Simulation summary

ilmenite-type TiCdO$_{3}$ / HSE06 / theoretical band gap 4.67 eV; vs measured: TiCdO3 (R-3): band gap 4.0 eV (film, 151.04 nm, UV-Vis transmission)
MnFe(BO3)(CO3) [P2/c] / r²SCAN+U / theoretical band gap 1.39 eV
FeWCeB$_{6}$ [Imm2] / r2SCAN / theoretical band gap 0.00 eV
MnO$_{3}$H$_{2}$ [Cm] / r²SCAN+U / theoretical band gap 2.29 eV
Pt$_{3}$K$_{2}$S$_{4}$ [Fmmm] / HSE06 / theoretical band gap 2.31 eV
Sn$_{3}$Rh$_{2}$NiGd$_{3}$ [P-62m] / r2SCAN / theoretical band gap 0.00 eV
CaLi$_{2}$As$_{2}$ [I4/mmm] / r²SCANh / theoretical band gap 0.13 eV
DyCsS$_{2}$ [P6$_{3}$/mmc] / r²SCAN+rVV10 (remark: 4f levels left out) / theoretical band gap 2.51 eV